Simulation summary

compound & symmetry & functional & volume [Å³ per atom] & lab value \\
\hline
NaCl-type InAs & - & SevenNet-l3i5 (machine-learned potential) & 23.9 & InAs (F-43m): volume 27.79 Å³/atom (diffraction) \\
HgSn3 & P6_3/mmc, no. 194 & PBE+D3 & 27.2 & - \\